Calculated properties

Within AM05, Zr3N2O3 (Cmc21, No. 36) is found to have a calculated smallest direct gap of 2.828 eV.
α-LiH2N (I-4, No. 82) (under 2 GPa pressure) was studied in HSE06@PBE, where its calculated smallest direct gap equals 5.301 eV.
Sb2STe2 (R3m) (+0.5% biaxial strain in the (0001) plane) was studied in HSE06@PBE, where its calculated smallest direct gap equals 0.599 eV.
Within GGA-PBEsol, ZrHfS4 (P21/m, No. 11) is found to have a calculated smallest direct gap of 0.933 eV.
Ta2ScLuO8 (C2, No. 5) was studied in PBE0, where its calculated smallest direct gap equals 6.364 eV.
Within GLLB-SC, aluminum orthoniobate (AlNbO4) (P-4m2, No. 115) is found to have a calculated smallest direct gap of 4.218 eV.
BaCO3 (P63/mmc) was studied in PBE0, where its calculated smallest direct gap equals 6.778 eV.
Within mBJ, Si2N2O (Cmc21) (+2.4% biaxial strain in the (010) plane) is found to have a calculated smallest direct gap of 6.309 eV.
A sheet of GeBiSbS4 was studied in GGA-PBEsol (remark: doubtful: the gap is so narrow that the bands may be crossed or inverted), where its calculated smallest direct gap equals 0.393 eV.
Within LAK, a freestanding sheet of Bi3SbTe6 is found to have a calculated smallest direct gap of 1.315 eV.
lithium fluoride (LiF) (under 7.5 GPa pressure) was studied in PBE0@PBE, where its calculated smallest direct gap equals 13.31 eV. Measurements on LiF (Fm-3m) at ambient pressure find a band gap of 13.6 eV (direct).
SbGaS2Te (Imm2, No. 44) (under 4 GPa pressure) was studied in GGA-PBEsol, where its calculated smallest direct gap equals 0.302 eV.
Within rSCAN, In7AlN8 (Pm) is found to have a calculated smallest direct gap of 0.367 eV.
InCsCl4 (P42/nmc, No. 137) (under 8 GPa pressure) was studied in HSE, where its calculated smallest direct gap equals 4.923 eV.
Within HSEsol, In3GaSe4 (I-42m) (on the lattice of In3GaTe4) is found to have a calculated smallest direct gap of 0.530 eV.
Within HSE06@PBE, Ge4SeTe3 (C2/m, No. 12) is found to have a calculated smallest direct gap of 0.572 eV.
BaCaTi2O6 (Amm2) was studied in WC, where its calculated smallest direct gap equals 2.516 eV.
Within HSE, monoclinic ZrO2 (P21/c) is found to have a calculated smallest direct gap of 5.299 eV. When it is measured, the smallest direct gap is 5.3 eV (monoclinic, electron energy loss spectroscopy).
Within GW (G₀W₀@PBE), MgZnO2 (R3m) (+3% biaxial strain in the (0001) plane) is found to have a calculated smallest direct gap of 3.083 eV. In experiments on MgZnO2 (alloy, P63mc), the band gap is 4.5 eV (film).
Within HSE06@PBE, GeSiO4 (C2221, No. 20) ([010]–[100] shear strain: +2.4%) is found to have a calculated smallest direct gap of 5.943 eV.
antiperovskite SnCa3O ([001]–[110] shear strain: +4.5%) was studied in HSE, where its calculated smallest direct gap equals 0.218 eV.
Within HSE06@PBE, LaKSiS4 (P21/m, No. 11) is found to have a calculated smallest direct gap of 3.846 eV.
TiZrBa2O6 (P4mm, No. 99) was studied in HSE03, where its calculated smallest direct gap equals 3.838 eV.
PbHfBa2O6 (P4/mmm, No. 123) was studied in WC, where its calculated smallest direct gap equals 1.276 eV.